Computed values

When InVO$_4$ (I4$_1$/a, tetragonal) is calculated with LDA, the V/N is 10.7 Å^3/atom. In experiments on InVO4 (Cmcm), the volume is 13.53 Å³/atom (diffraction).
We ran r²SCAN on FrScTe$_2$ (P6$_3$/mmc, hexagonal) and found that its V/N is 37.1 Å^3/atom.
When δ-AuSn (P63/mmc) (+0.5% uniaxial strain along [0001]) is calculated with GGA-PBEsol, the V/N is 22.6 Å^3/atom. As measured, unstrained AuSn (P63/mmc) has a volume of 22.35 Å³/atom (diffraction).
When Be$_2$ZnSe$_3$ (Cc, monoclinic) is calculated with OFR2, the V/N is 18.7 Å^3/atom.